DFT results

At the PET-OMat-S (machine-learned potential) level, orthorhombic Si2GeC (I212121, #24) shows an E_form of 0.2 eV atom⁻¹.
At the PBE+D3(BJ) level, a sheet of TaMoS4 (Pm) (1 layer) shows an E_form of -1.0 eV atom⁻¹.
According to SevenNet-l3i5 (machine-learned potential), tetragonal RuHfSr2O6 (I4/m, #87) has an E_form of -2.6 eV atom⁻¹.
According to PBE+D3, tetragonal GaInCdSe4 (I-4, #82) (remark: doubtful: it includes the strain energy of another functional's geometry) has an E_form of -0.6 eV atom⁻¹.
At the DFT (PBE) level, c-BAs shows an E_form of 0.0 eV atom⁻¹.
In experiments on HgSe (F-43m), the formation enthalpy is -10.4 kcal/mol (298 K). At the DFT (PBEsol) level, zincblende HgSe shows an E_form of -0.2 eV atom⁻¹.
According to DFT (PBEsol), trigonal GaInCu2O4 (P-3m1, #164) has an E_form of -1.2 eV atom⁻¹.
According to DFT (PBEsol), tetragonal IrScSi3 (I4mm, #107) has an E_form of -0.7 eV atom⁻¹.
At the DFT (r2SCAN) level, tetragonal TiYSi (P4/nmm, #129) (remark: doubtful: it includes the strain energy of another functional's geometry) shows an E_form of -0.8 eV atom⁻¹.
According to PBE+D3(BJ), cubic KCsS (F-43m, #216) (remark: doubtful: it includes the strain energy of another functional's geometry) has an E_form of -1.1 eV atom⁻¹.
In the lab, HfTiO4 (orthorhombic alpha-PbO2 type, disordered, Pbcn) shows a formation enthalpy of -2034 kJ/mol (powder, 298 K, oxide-melt solution calorimetry with tabulated oxide enthalpies). At the MACE-MPA-0 (machine-learned potential) level, HfTiO4 (P21/c) shows an E_form of -3.4 eV atom⁻¹.
According to WC, monoclinic Al5As3Sb2 (C2, #5) (remark: doubtful: it includes the strain energy of another functional's geometry) has an E_form of -0.3 eV atom⁻¹.
At the DFT-LDA level, rhombohedral AlInPAs (R3m, #160) shows an E_form of -0.3 eV atom⁻¹.
According to optB88-vdW, monoclinic AlScN2 (C2/m, #12) (remark: doubtful: it includes the strain energy of another functional's geometry) has an E_form of -1.8 eV atom⁻¹.
According to PET-OMat-S (machine-learned potential), monoclinic W2NbS6 (Cm, #8) (remark: doubtful: it includes the strain energy of another functional's geometry) has an E_form of -0.9 eV atom⁻¹.
According to DFT (PBEsol), orthorhombic Ni3Ru (Pmmn, #59) has an E_form of 0.1 eV atom⁻¹.